Computed values

optB88-vdW run on scheelite YNbO4 finished: mean atomic volume = 12.5 A^3/atom; vs expt.: YNbO4 (C2/c): volume 12.22 Å³/atom (diffraction)